First-principles data

compound & symmetry & case & theory & remark & result & lab value \\
\hline
PdFe & R-3m & - & GGA-PBE & - & volume per atom 13.9 A^3/atom & - \\
NaMnCl$_4$ & Cmmm & - & GGA-PBEsol & - & formation energy per atom -1.22 eV/atom & - \\
In$_3$GaSb$_4$ & P-43m & - & GGA-PBE & - & formation energy per atom -0.12 eV/atom & - \\
LiMnAs & P4/nmm & - & PET-OMat-S (machine-learned potential) & - & volume per atom 14.9 A^3/atom & - \\
ScGa$_2$Al$_2$N$_5$ & P1 & - & PET-OMat-S+D3(BJ) (machine-learned potential) & - & bulk modulus K 221 GPa & - \\
Pb$_2$ZrSnO$_6$ & Cm & - & GGA-PBEsol & - & formation energy per atom -2.04 eV/atom & - \\
Ga$_3$PAs$_2$ & Cm & -2% [010] uniaxial strain & GGA-PBE & - & calculated lowest direct band-gap energy E$_{dir}$ 0.529 eV & - \\
AuCdPb$_8$ & C222 & - & PET-OMAD-S (machine-learned potential) & - & volume per atom 29.2 A^3/atom & - \\
Rh₄CuCoO₈ & F4̄3m, No. 216 & - & GGA-PBEsol & - & calculated band-gap energy 0.00 eV & - \\
TaIrO$_4$ & P2$_1$/c & - & MACE-MPA-0 (machine-learned potential) & - & shear modulus (VRH average) 91.28 GPa; E$_{Hill}$ 245.4 GPa; Poisson's ratio (Voigt–Reuss–Hill average) 0.344; longitudinal wave velocity of the polycrystalline aggregate 5.803 km s⁻¹; transverse acoustic velocity v$_T$ in polycrystalline form 2.829 km s⁻¹; Debye temperature Θ$_D$ from the average sound velocity 430.6 K & - \\
BaCaZr2O6 & Amm2 & - & rigid-ion Morse (force field) & - & ΔE relative to P4/mmm (form 1) -4.75 meV atom⁻¹ & - \\
Sr2TiGeO6 & I4/m & on the lattice of Sr2TiPbO6 & vdW-DF2 & - & calculated lowest direct band-gap energy E$_{dir}$ 1.787 eV & - \\
FeCoB$_2$ & P2$_1$/m & (001) in-plane biaxial strain of +1.6%, no out-of-plane cell relaxation & GGA-PBE & - & avg. NN distance r$_{NN}$ 1.974 Å; smallest first-neighbour distance of boron 1.829 Å; distance from B to its farthest first-shell neighbor 1.838 Å & - \\
YAgTi$_2$O$_6$ & I-42m & - & r²SCAN & doubtful & conduction-band effective mass 1.88 mₑ & - \\
MgCd$_2$Zn$_2$O$_5$ & C2/m & -2.25% [100] uniaxial strain & LDA & - & calculated lowest direct band-gap energy E$_{dir}$ 1.268 eV & - \\
C14 Laves phase ThMn2 & P63/mmc & - & r²SCAN & - & total magnetic moment per atom 2.12 μB/atom & - \\
SnWO$_5$ & I4mm & 5 GPa & GGA-PBEsol & - & calculated band-gap energy 2.19 eV & - \\
Ba2CuTe3 & P-6 & - & GGA-PBEsol & doubtful: it includes the strain energy of another functional's geometry & formation energy per atom -0.73 eV/atom & - \\
InAlNSb & P3m1 & +2% uniaxial strain along [0001] & PET-OMat-S (machine-learned potential) & without LO-TO splitting & top zone-centre optical mode 627 1/cm & - \\
In$_4$PAs$_3$ & Amm2 & - & GGA-PBE & - & volume per atom 28.8 A^3/atom & - \\
Li$_3$SbNi$_2$O$_6$ & C2/m & C2/m-type order, 56% pairs of dissimilar atoms & HSEsol & - & largest single-site spin moment (m$_{max}$) 1.687 μB & Li3SbNi2O6 (C2/m): ordered moment 1.62 μB (for Ni, low-temperature neutron powder diffraction) \\
NbVC & P3m1 & - & vdW-DF-C09 & - & formation energy per atom -0.51 eV/atom & - \\
Al3AsSb2 & P3m1 & - & PBEsol+D3 & - & formation energy per atom -0.18 eV/atom & - \\
WMoS4 & P-6m2 & at 1 GPa & rSCAN & - & calculated lowest direct band-gap energy E$_{dir}$ 1.678 eV & WMoS4 (alloy, P63/mmc) at ambient pressure: smallest direct gap 1.85 eV (photoluminescence) \\